Computed values

1. TaWMoP3 [R3], Zr substituting for Ta, 1 in 4: HSE substitution energy -0.5 eV
2. cubic Cr$_{23}$C$_6$ [Fm-3m], Be dopant on a Cr site (BeCr) (12-fold site), 1 out of 23: DFT-LDA density of states within about 0.4 eV of the Fermi level 0.856 states/eV per atom
3. MgY2F8 [C2/m], (001) surface, 12.9 Å film: SCAN ionization potential 8.4 eV
4. In6AsSb5 [Amm2]: MACE-MPA-0 (machine-learned potential) (remark: doubtful: it relaxed to a cell whose proportions differ from the given one's by over 8%) bulk modulus 35 GPa
5. Co2Pt4CuAl [Cm], (010) surface, 6.8 Å film: r²SCAN density of states within about 0.2 eV of the Fermi level 0.593 states/eV per atom, spin polarisation near the Fermi level -31.54 %, largest spin moment on one atom 2.162 μB
6. trigonal ordered Sn$_{0.25}$Si$_{0.75}$O$_2$ [P3]: SevenNet-0 (machine-learned potential) volume 18 Å³ per atom
7. orthorhombic Ni$_2$WMoV$_4$ [Cmmm]: HSE12 (remark: doubtful: the cells may be in different spin or electronic states, so their differences needn't come from the stated change) volume 13 Å³ per atom
8. Fe4As4SbP3 [Cm]: r²SCAN density 6.976 g/cm³, mean distance to the nearest neighbour 2.303 Å, lattice constant a 10.40 Å, lattice constant b 5.699 Å, lattice constant c 7.855 Å, β of the conventional cell 131.0 °
9. Lu2Si2O7 [P21/c]: HSE calculated widest gap near the Fermi level 6.655 eV, calculated gap between filled and empty levels 6.655 eV [expt.: Lu2Si2O7 (C2/m): optical gap 7.15 eV (10 K, exciton peak in synchrotron VUV luminescence excitation)]
10. monoclinic Pt$_8$Sb [C2/m]: DFT-LDA density of states within about 0.4 eV of the Fermi level 0.965 states/eV per atom
11. Ba2TiFeO6 [Fm-3m], Zr substituting for Ti, 1 in 4: HSE (remark: doubtful: it includes the strain energy of another functional's geometry) substitution energy -1.3 eV
12. In2GeTe6 [C2/c]: GGA-PBEsol mean electron mass 0.32 electron masses
13. monoclinic Bi$_5$SbS$_3$Te$_6$ [Cm], 2D sheet, 2 ML: r2SCAN+D3(BJ) (remark: doubtful) ionization potential 4.9 eV
14. Cs2KIrH6 [Fm-3m], neutral Cs vacancy, 40-atom cell: r²SCAN net spin moment of the cell 0.999 μB, largest spin moment on one atom 0.248 μB
15. Ag2V2TiS6 [C2/m], (110) surface, 9.5 Å film: BLYP (remark: doubtful: it includes the strain energy of another functional's geometry) surface energy 0.1 J/m²
16. rock-salt strontium oxide [Fm-3m], Ti dopant on a Sr site (TiSr), 1 out of 16: MACE-MPA-0 (machine-learned potential) substitution energy 1.7 eV
17. tetragonal Co$_4$ScLa$_3$Ge$_2$Si$_2$ [I4mm]: r²SCAN elastic Debye temperature 298.1 K
18. Zr3Co8In [P3m1]: SevenNet-0 (machine-learned potential) bulk modulus 162 GPa
19. hexagonal Hg$_2$U [P6/mmm]: HSE (remark: doubtful: it includes the strain energy of another functional's geometry) energy of formation -0.3 eV per atom [expt.: formation enthalpy -3.9 kcal/mol, or -0.0564 eV/atom]
20. monoclinic Ga$_4$HgSb$_4$Se [Cm], Sn dopant on a Sb site (SnSb) (site 4 of 4), 1 out of 12: PET-MAD-S 1.6 (machine-learned potential) substitution energy 0.7 eV
21. (001) orthorhombic Ti$_3$Sc surface [Pmmn], d$_{slab}$ = 10.4 Å: GGA-PBEsol work function 3.4 eV
22. (100) tetragonal Ga$_2$Co$_2$Y surface [P4/nmm], d$_{slab}$ = 8.1 Å: TM (remark: doubtful: it includes the strain energy of another functional's geometry) surface energy 1.8 J/m²
23. (100) tetragonal AuCsH$_3$ surface [I4/mmm], d$_{slab}$ = 6.2 Å: r²SCAN ionization potential 5.5 eV
24. trigonal Hf$_3$S$_2$Te$_4$ [P3m1], I dopant on a Te site (ITe) (site 1 of 4), 1 out of 16: rVV10 density of states within about 0.4 eV of the Fermi level 0.293 states/eV per atom